Computed values

compound & space group & case & observed & theory & remark & E_form [eV atom⁻¹] \\
\hline
InAl2P2Bi & Imm2, orthorhombic & - & - & DFT-r2SCAN & - & -0.3 \\
In2B2N3As & P3m1, trigonal & - & - & DFT-HSE06 & doubtful: it includes the strain energy of another functional's geometry & 0.0 \\
Ba2CdH6 & I4/mmm, tetragonal & - & - & DFT-PBEsol & - & -0.4 \\
Cd4Sn2S3Te3 & P3m1, trigonal & - & - & PET-OMAD-S (machine-learned potential) & - & -0.4 \\
SnGe7Se4Te4 & Pm, monoclinic & - & - & N12 & doubtful: it includes the strain energy of another functional's geometry & -0.1 \\
RbGeBi & P6_3mc, hexagonal & - & - & SevenNet-0 (machine-learned potential) & - & -0.2 \\
SrCo3O4 & Cmmm, orthorhombic & - & - & WC & doubtful: it includes the strain energy of another functional's geometry & -1.3 \\
ScAlSi2 & P-3m1, trigonal & - & - & DFT-HSE06 & - & -0.4 \\
Zr2PdNiCu2In2 & P-4m2 & - & - & r2SCAN+rVV10 & - & -0.5 \\
LiTi3O6 & Cm, monoclinic & - & - & AM05 & doubtful: it includes the strain energy of another functional's geometry & -3.1 \\
Ti2CoVSi2 & R3m, rhombohedral & - & - & SevenNet-0 (machine-learned potential) & - & -0.6 \\
In4TeS3 & C2/m & Cm order with 50% unlike pairs & - & DFT-PBEsol & doubtful: it relaxed to a cell whose proportions differ from the given one's by over 8% & -0.5 \\
Ba3HfGeO7 & I4mm, tetragonal & - & - & DFT-PBEsol & - & -2.9 \\
Co3Ag4Cu & P2/m, monoclinic & - & - & DFT-r2SCAN & doubtful: it includes the strain energy of another functional's geometry & 0.4 \\
Rb2NaAuH6 & I4/mmm, tetragonal & - & - & DFT-PBEsol & - & -0.2 \\
MnAu9Pt2 & P4/mmm, tetragonal & - & - & OFR2 & doubtful: it includes the strain energy of another functional's geometry & 0.0 \\
UPtAs2 & P4/nmm, tetragonal & - & - & PET-OMat-S (machine-learned potential) & - & -0.6 \\
BeHgZn3Se5 & Imm2, orthorhombic & - & - & SCAN+rVV10 & - & -0.6 \\
tetragonal CaWO4 & - & - & formation enthalpy = -392.5 kcal/mol, or -2.837 eV/atom (298 K) & WC & - & -2.7 \\
TiCu4Al3 & P4/mmm, tetragonal & - & - & PET-OMat-S (machine-learned potential) & doubtful: it relaxed to a cell whose proportions differ from the given one's by over 8% & -0.2 \\
TlI-type SnS & - & - & SnS (Pnma): formation enthalpy = -100 kJ/mol (298 K) & DFT (LDA) & doubtful: it includes the strain energy of another functional's geometry & -0.5 \\
La4PdO8 & Cmmm, orthorhombic & - & - & DFT-HSE06 & - & -2.7 \\
Ca2HfSe4 & P2_1/m, monoclinic & - & - & DFT-HSE06 & - & -1.7 \\
TaGaF3 & Pm-3m, cubic & - & - & DFT-r2SCAN & doubtful: a missing or small moment may come from starting with too little spin, or none & -1.5 \\
Nb3VRh4 & I4/mmm & - & - & PET-OMat-S (machine-learned potential) & - & -0.4 \\
FeRu6Sb & P4/mmm, tetragonal & - & - & DFT-r2SCAN & doubtful: it includes the strain energy of another functional's geometry & 0.3 \\
MoPt3 & P6_3/mmc, hexagonal & - & - & DFT-r2SCAN & - & -0.3 \\
Nb3Al & P4/mmm & - & Nb3Al (Pm-3n): formation enthalpy = -77 kJ/mol (powder, 298 K, Knudsen effusion vapour pressure) & RPA@r2SCAN & - & -0.2 \\
Y2ZnPtO6 & C2/m, monoclinic & - & - & DFT (LDA) & doubtful: it includes the strain energy of another functional's geometry & -2.5 \\
Ti4MoCo3 & P4/mmm & - & - & RPA@r2SCAN & - & -0.2 \\
Cs2CdGeTe4 & I-42m, tetragonal & - & - & DFT-PBEsol & - & -0.6 \\
HfPt2Se3Te3 & P3m1, trigonal & - & - & HSE06+D3(BJ) & - & -0.6 \\